{"compound": "Ti2WSi2", "space_group": "#127", "method": "r²SCAN", "volume [Å³/atom]": 14.7}
{"compound": "Ag2HgGeSeS3", "space_group": "#8", "system": "Ag-site Pd (Pd_Ag)", "method": "the study of a defect (r2SCAN, along one configuration coordinate)", "defect's Huang-Rhys factor": 20.1, "room-temperature width of the acceptor's emission band [eV]": 0.27}
{"compound": "(10-1) Fe4Al3Si surface", "space_group": "#2", "method": "r²SCAN", "work function [eV]": 4.08}
{"compound": "InTaS2", "space_group": "#187", "method": "r²SCAN", "energy of formation [eV/atom]": -1.01}
{"compound": "Sm2NiMnO6", "space_group": "P21/c", "method": "r²SCAN", "remark": "4f moments left out", "net moment [μB/atom]": 0.50, "experiment": "saturation moment per atom = 0.51 μB (polycrystal, observed saturation magnetization at 2 K)"}
{"compound": "TiWRe", "space_group": "#63", "method": "r2SCAN+rVV10", "bulk modulus [GPa]": 267}
{"compound": "Mg2Ga2Se3S2", "space_group": "P-3m1", "method": "r²SCAN", "volume [Å³/atom]": 22.5}
{"compound": "(013) BaIn2 surface", "space_group": "#74", "method": "r²SCAN", "surface energy [J/m2]": 0.64}
{"compound": "ordered CaSe0.2S0.8", "space_group": "#139", "method": "HSE06", "calculated band gap [eV]": 3.25}
{"compound": "LaB6", "space_group": "Pm-3m", "system": "face: (1 0 0), rich: La", "method": "r²SCAN", "surface energy of the lowest termination of (100) at the La-rich limit [J/m²]": 1.04, "work function of the lowest termination of (100) at the La-rich limit [eV]": 2.05}
{"compound": "TiSn4O10", "space_group": "#136", "method": "r²SCAN", "calculated least direct gap [eV]": 2.55}
{"compound": "TaRuP", "space_group": "#62", "method": "r²SCAN", "shear modulus [GPa]": 126, "Young's modulus [GPa]": 330}
{"compound": "La2Pd3Cd", "space_group": "#62", "method": "r²SCAN", "density [g/cm³]": 8.70, "energy above competing phases [meV/atom]": 25, "cohesive energy [eV/atom]": 4.32, "states at Fermi level [per eV per atom]": 0.43}
{"compound": "CaPt", "space_group": "#166", "method": "r2SCAN+rVV10", "density [g/cm³]": 6.77, "energy above competing phases [meV/atom]": 252, "cohesive energy [eV/atom]": 4.83, "states at Fermi level [per eV per atom]": 0.60}
{"compound": "ordered Hf0.5Ti2.5N2", "space_group": "#12", "method": "r2SCAN+rVV10", "net moment [μB/atom]": 0.00}
{"compound": "PbFe2(AsO4)2(OH)2", "space_group": "#9", "method": "r2SCAN+U", "largest atomic moment [μB]": 4.00, "magnetisation [T]": 0.00, "lead of parallel spins over the best other order [meV per magnetic atom]": -56}
{"compound": "stibnite-type BiSbSe3", "system": "Se-site vacancy (V_Se)", "method": "the study of a defect in HSE06 (with r2SCAN+rVV10's lattice and size correction)", "distance of the anion vacancy's deepest level from a band edge, by HSE06 [eV]": 0.29, "defect's donor level by HSE06, below the conduction-band bottom [eV]": 0.29}
{"compound": "(10-13) Zr2TiN surface", "space_group": "#194", "method": "r²SCAN", "surface energy [J/m2]": 1.71}
{"compound": "(11-23) WCo3 surface", "space_group": "#187", "method": "r²SCAN", "remark": "perhaps lowered by a distortion", "surface energy [J/m2]": 2.21}
{"compound": "AgHg3Cl8", "space_group": "P-1", "system": "(10-1) surface", "method": "HSE06, as a correction to r2SCAN+rVV10", "ionisation energy by HSE06 [eV]": 8.07, "electron affinity by HSE06 at the most stable face [eV]": 6.43}
{"compound": "Lu2MgTe4", "space_group": "Fd-3m", "method": "r2SCAN+rVV10", "volume [Å³/atom]": 33.3}
{"compound": "ZrIn", "space_group": "P4/mmm", "method": "r2SCAN+rVV10", "density [g/cm³]": 7.89, "energy above competing phases [meV/atom]": -37, "cohesive energy [eV/atom]": 4.77, "states at Fermi level [per eV per atom]": 0.57}
{"compound": "lanthanum hafnate", "space_group": "#36", "method": "HSE06", "energy of formation [eV/atom]": -3.62}
{"compound": "NbNi4", "space_group": "I4/m", "system": "(121) surface, slab: large", "method": "RPBE", "adsorption energy of H by RPBE [eV]": -0.58, "adsorption energy of S by RPBE [eV]": -2.14, "adsorption energy of H less that of S by RPBE [eV]": 1.56}